{"compound": "Cd₄S₅Sr", "space_group": "R3̄m", "method": "DFT (PBEsol)", "mean electron effective mass [electron masses]": 0.26}
{"compound": "BN", "system": "two-dimensional (2D) nanosheet, -0.75% in-plane biaxial strain", "method": "non-SCC DFTB+LJ (tight binding)", "energy relative to the unstrained cell [meV/atom]": 3.774, "mean in-plane stress, positive in tension [N/m]": -2.994}
{"compound": "PbS₃Si", "space_group": "R3c", "system": "uniaxial strain ε = -2% along [0001]", "method": "PET-OMat-S (machine-learned potential)", "volume [Å³ per atom]": 28.6}
{"compound": "AgH₄O₄Sb", "space_group": "P2/m", "method": "DFT (LDA)", "mean electron effective mass [electron masses]": 0.51}
{"compound": "AlB₅N₅P", "space_group": "Cm", "method": "r2SCAN+D3(BJ)", "remark": "doubtful: it includes the strain energy of another functional's geometry", "formation energy [eV per atom]": -1.02}
{"compound": "B₃GaP₄", "space_group": "P4̄3m", "method": "SCAN", "hole mass (harmonic mean over directions) [m_e]": 0.252, "shear modulus (Hill average) [GPa]": 120.1, "Young's modulus (Hill average) [GPa]": 274.0, "elastic constant C11 [GPa]": 253.0, "elastic constant C12 [GPa]": 63.97}
{"compound": "S₆VY", "system": "two-dimensional (2D) nanosheet, +1.2% in-plane biaxial strain", "method": "r2SCAN+rVV10", "remark": "doubtful: the average over energy may be far from the value at the Fermi level itself, and can even change the other way", "density of states within about 0.2 eV of the Fermi level [states/eV per atom]": 0.253}
{"compound": "AlIn₃N₄", "space_group": "P3m1", "method": "PET-OMat-S (machine-learned potential)", "volume [Å³ per atom]": 14.7}
{"compound": "Ge₅N₈Si", "space_group": "I4̄", "system": "+1% isotropic strain within the (001) plane", "method": "DFT (PBE)", "lattice constant a [Å]": 6.899, "lattice constant c [Å]": 6.696, "density [g/cm³]": 5.245, "mean distance to the nearest neighbour [Å]": 1.823, "shortest distance from Ge to its first shell of neighbours [Å]": 1.851, "longest distance from Ge to its first shell of neighbours [Å]": 1.889}
{"compound": "Al₃InN₄", "space_group": "Cm", "system": "uniaxial strain ε = +0.75% along [010]", "method": "DFT (r2SCAN)", "mean electron effective mass [electron masses]": 0.26}
{"compound": "ZrCl4", "space_group": "P2/c", "method": "hybrid DFT (HSE06)", "theoretical band gap [eV]": 4.79}
{"compound": "CGa₂O", "space_group": "P6̄m2", "method": "DFT (PBEsol)", "theoretical band gap [eV]": 0.00}
{"compound": "ReW", "space_group": "Cmmm", "system": "-1% isotropic strain within the (100) plane", "method": "EAM (force field)", "energy relative to the unstrained cell [meV/atom]": 4.432, "mean in-plane stress, positive in tension [GPa]": -4.862}
{"compound": "C₂Nb₂STa₂Te", "space_group": "Pmm2", "system": "uniaxial strain ε = +3% along [010]", "method": "DFT (PBEsol)", "density of states within about 0.2 eV of the Fermi level [states/eV per atom]": 0.283}
{"compound": "GaMn", "space_group": "P2₁3", "method": "DFT (r2SCAN)", "net magnetic moment [μB per atom]": 1.48}
{"compound": "Al₂N₅Sc₂Y", "space_group": "R3m", "method": "DFT (PBEsol)", "lattice constant a [Å]": 3.114, "lattice constant c [Å]": 38.05, "density [g/cm³]": 4.721, "mean distance to the nearest neighbour [Å]": 2.178, "shortest distance from Sc to its first shell of neighbours [Å]": 2.216, "longest distance from Sc to its first shell of neighbours [Å]": 2.223}
{"compound": "Co₆Fe₆NiPt", "space_group": "P4mm", "system": "+1% isotropic strain within the (100) plane", "method": "DFT (PBE)", "volume [Å³ per atom]": 11.9}
{"compound": "Cd₂Se₂SnTe", "space_group": "Imm2", "method": "DFT (PBEsol)", "theoretical band gap [eV]": 0.00}
{"compound": "rutile F₂Zn", "space_group": "P4₂/mnm", "method": "HSE06@PBE", "theoretical smallest direct gap [eV]": 6.093, "observed": "band gap 7.0 eV"}
{"compound": "hcp Al", "space_group": "P63/mmc", "system": "-0.5% biaxial strain in the (0001) plane", "method": "EAM (force field)", "volume [Å³ per atom]": 16.9, "observed": "unstrained Al (Fm-3m): volume 16.41 Å³/atom (diffraction)"}
{"compound": "Cd₃SeTe₂", "space_group": "P3m1", "system": "uniaxial strain ε = -3.6% along [0001]", "method": "vdW-DF2", "remark": "without LO-TO splitting", "highest zone-center phonon frequency [cm⁻¹]": 167}
{"compound": "KScPb2O6", "space_group": "Amm2", "method": "WC", "remark": "doubtful", "density of states within about 0.2 eV of the Fermi level [states/eV per atom]": 0.065}
{"compound": "SnSiGe2", "space_group": "Pmm2", "system": "-1% biaxial strain in the (010) plane", "method": "DFT (r2SCAN)", "volume [Å³ per atom]": 24.6}
{"compound": "NiSi₂Zr", "space_group": "P4/mmm", "method": "MACE-MPA-0 (machine-learned potential)", "elastic constant C44 [GPa]": 75.44}